Simulation summary

Formula; Symmetry; Case; Method; Remark; Result; measured
lithium platinum hydride (Li2PtH4); No. 139; neutral H vacancy (VH), 28-site supercell; LAK; -; "net spin magnetisation per cell 1 Bohr magnetons; largest local magnetic moment (spin contribution) 0.328 Bohr magnetons"; -
aluminum rhodium tantalum oxide (AlRhTa2O8); No. 44; -; MACE-MPA-0 (machine-learned potential); -; "Hill shear modulus 88.26 GPa; polycrystalline Young's modulus (Hill) 230.2 GPa; maximum zone-centre phonon frequency ω_max of the modelled cell 779.0 cm^-1; Poisson's ratio (Voigt–Reuss–Hill average) 0.304; polycrystalline P-wave velocity 6.372 km/s; transverse sound velocity v_t of the polycrystalline aggregate 3.382 km/s"; -
ordered W0.5Mo0.5VO5; No. 81; -; PBE+D3(BJ); -; magnetization M 0.14 μB per atom; -
Fe3Co2Pt intermetallic; No. 10; substitutional Ni impurity at the Co site (NiCo) (14-fold site), dopant: Ni, 8.33%; GGA-PBE; doubtful: the cells may differ in a second way, such as a distortion that only some of them made, so their differences needn't come from the stated change; "DOS near E_F (about ±0.4 eV) 0.793 states/eV per atom; spin polarization around the Fermi energy -55.13 %; net spin magnetisation per cell 72.17 Bohr magnetons; largest local magnetic moment (spin contribution) 2.900 Bohr magnetons"; -
ordered Cd0.25Hg0.25Zn0.5S; No. 156; (11-20) surface, film thickness 5.9 Å; PET-OMAD-S (machine-learned potential); -; surface energy 0.34 J/m^2; -
HfGeTe4; Cmc21; (110) surface, 3.8 Å film; GGA-PBE; -; ionisation energy 5.03 eV; -
GaS; R-3m; sheet, 1 layer; PBEsol+D3(BJ); -; ionisation energy 6.28 eV; GaS (P63/mmc): ionisation energy = 6.5 eV (ultraviolet photoemission in ultrahigh vacuum)
BN; No. 187; -; HSE; -; theoretical energy band gap 5.70 eV; optical gap = 6.04 eV (deep-UV cryogenic micro-photoluminescence of the exciton)
2H-SnS2; No. 164; -; PBE+D3(BJ); -; average volume per atom 22.5 Å^3/atom; -
MgSiN2; No. 156; (11-20) surface, film thickness 4.6 Å; GGA-PBEsol; -; EA 3.63 eV; -
Mn3Sn intermetallic; No. 194; substitutional Pb impurity at the Sn site (PbSn), dopant: Pb, 25%; GGA-PBEsol; -; "a-axis lattice constant 5.398 Å; c-axis length 4.255 Å; average bond length at the dopant site (12 nearest neighbors) 2.730 Å; volume change per atom 1.310 %"; -
ordered Sc0.5Al0.5N; No. 33; (010) surface, film thickness 10.3 Å; LDA; doubtful: it includes the strain energy of another functional's geometry; surface energy 2.09 J/m^2; -